## Ba3YSb2O9 [Immm]
r2SCAN results
E_form: -2.70 eV atom⁻¹

## Ag5Pb2O6 [P-31m]
r2SCAN results
E_form: -0.57 eV atom⁻¹

## LiNiO2 [C2/m]
r2SCAN results
E_form: -1.55 eV atom⁻¹
experiment: LiNiO2 (R-3m): formation enthalpy = -593.2 kJ/mol (powder, 298 K, high-temperature oxide melt drop solution calorimetry)

## BaAc2Te3S3 [Pmmn]
r2SCAN+rVV10 results
E_form: -1.94 eV atom⁻¹

## PdAlSi [F-43m]
PBE results
E_form: -0.48 eV atom⁻¹

## CdCrSe2 [I212121]
r2SCAN results
E_form: -0.61 eV atom⁻¹

## LiSbTe2 [R-3m]
r2SCAN+rVV10 results
E_form: -0.50 eV atom⁻¹

## BaHg2Pb2 [I4/mmm]
r2SCAN results
E_form: -0.44 eV atom⁻¹

## KTaN2 [R-3m]
r2SCAN+rVV10 results
E_form: -1.08 eV atom⁻¹

## NaSbP2S6 [P21]
r2SCAN results
E_form: -0.52 eV atom⁻¹

## Li2CaNH [P3m1]
r2SCAN results
E_form: -0.61 eV atom⁻¹

## Ni4PdInP [P4/mmm]
r2SCAN results
E_form: -0.39 eV atom⁻¹

## Ca3PbN [Pnma]
r2SCAN results
E_form: -0.91 eV atom⁻¹

## Sr2YCu3O7 [Pmmm]
r2SCAN results
E_form: -2.08 eV atom⁻¹

## Sc2PBr2 [P-3m1]
r2SCAN+rVV10 results
E_form: -1.88 eV atom⁻¹

## Rb2BeF6 [Fm-3m]
r2SCAN results
E_form: -2.35 eV atom⁻¹